crystal; symmetry; system; theory; remark; result; expt.
ErNbO4; Cmmm; -; GGA-PBEsol; -; magnetic moment 0.50 μB per atom; -
Hg₂PCl; P3m1; -; PBE+D3; -; calculated band gap 0.00 eV; -
TiAl; P-6m2; +2% biaxial strain in the (0001) plane; GGA-PBEsol; -; volume 16.7 Å³ per atom; -
B₆N₅P; Cm; -; revPBE; doubtful: it includes the strain energy of another functional's geometry; formation energy -0.80 eV per atom; -
cubic Cu₅Lu; -; (001)-plane biaxial strain: +1%; GGA-PBE; -; density of states within about 0.2 eV of the Fermi level 0.533 states/eV per atom; -
Zn₂MgO₃; Imm2; under uniaxial strain of +2.4% in the [001] direction, other dimensions fixed; HSE06@PBE; -; calculated smallest direct gap 3.164 eV; Zn2MgO3 (alloy, P63mc): band gap 3.99 eV (film, optical transmission)
ordered Cd₀.₂Zn₀.₈S₀.₈Te₀.₁Se₀.₁; Pm; +1.5% strain applied along the [100] axis; GGA-PBEsol; -; electron effective mass 0.14 electron masses; -
GeSi2N4; Pm; +2% uniaxial strain along [010]; PET-OMAD-S (machine-learned potential); -; volume 11.2 Å³ per atom; -
HfTaC; P3m1; -; WC; -; calculated band gap 0.00 eV; -
potassium metaniobate; Pm3̄m; fixed RbNbO₃ cell; GGA-PBE; doubtful; electron effective mass 0.40 electron masses; -
Au2Ga3Al3; P-4m2; -; GGA-PBE; -; density of states within about 0.2 eV of the Fermi level 0.347 states/eV per atom; -
ordered Cd₀.₇₅Hg₀.₂₅Se; R3m; -; PET-OMAD-S (machine-learned potential); -; volume 28.3 Å³ per atom; -
FePdCo₂; P2₁/m; (001)-plane biaxial strain: -0.75%; GGA-PBEsol; -; "lattice constant a 5.120 Å; lattice constant b 2.574 Å; lattice constant c 7.570 Å; density 9.886 g/cm³; mean distance to the nearest neighbour 2.465 Å; shortest distance from Fe to its first shell of neighbours 2.446 Å"; -
Li2TaNbO6; R3; -; HSE06@PBE; -; calculated band gap 5.44 eV; -
LaLuTe₆; Amm2; +1.2% strain applied along the [100] axis; PBE+D3(BJ); -; calculated band gap 0.00 eV; -
ordered W₀.₈Mo₀.₂N; P6̄m2; (0001)-plane biaxial strain: -2%; LAK; -; "density of states within about 0.2 eV of the Fermi level 0.484 states/eV per atom; energy relative to the unstrained cell 19.39 meV/atom; mean in-plane stress, positive in tension -14.81 GPa"; -
rutile hafnium(IV) oxide; -; -; LDA; without LO-TO splitting; highest zone-center phonon 818 cm⁻¹; HfO2 (P21/c): highest zone-centre phonon 773 cm⁻¹ (Raman scattering)
RuCoVSi6; P3m1; -; GGA-PBE; -; density of states within about 0.2 eV of the Fermi level 0.520 states/eV per atom; -
BCT-zinc monoxide; -; -; rigid-ion Morse (force field); -; volume 12.1 Å³ per atom; ZnO (P63mc): volume 11.90 Å³/atom (293 K, diffraction)
ordered In₀.₅Ga₀.₅S; P3m1; -; r²SCAN+D3(BJ); -; hole mass (harmonic mean over directions) 0.401 m_e; -
MoTiN₂; P6₃/mmc; +2% biaxial strain in (0001), no Poisson relaxation; GGA-PBEsol; -; "mean distance to the nearest neighbour 2.162 Å; shortest distance from Ti to its first shell of neighbours 2.154 Å; longest distance from Ti to its first shell of neighbours 2.154 Å"; -
TiNbN₂; P4/mmm; fixed HfTiN₂ cell; r²SCAN; -; "elastic constant C13 130.3 GPa; elastic constant C33 561.9 GPa; elastic constant C44 122.8 GPa; Poisson's ratio (Hill average) 0.266; longitudinal speed of sound in a polycrystal 8.495 km/s; transverse speed of sound in a polycrystal 4.799 km/s"; -
TiSi₅N₈; I4̄; -; GGA-PBE; -; "density 3.468 g/cm³; mean distance to the nearest neighbour 1.763 Å; lattice constant a 6.602 Å; lattice constant c 6.599 Å; mean distance from the Ti site to its 4 nearest neighbours 1.894 Å"; -
AlMo₄Mg; C2/m; (001)-plane biaxial strain: -1.2%; r²SCAN; -; "density of states within about 0.2 eV of the Fermi level 0.698 states/eV per atom; energy relative to the unstrained cell 3.707 meV/atom; mean in-plane stress, positive in tension -2.951 GPa"; -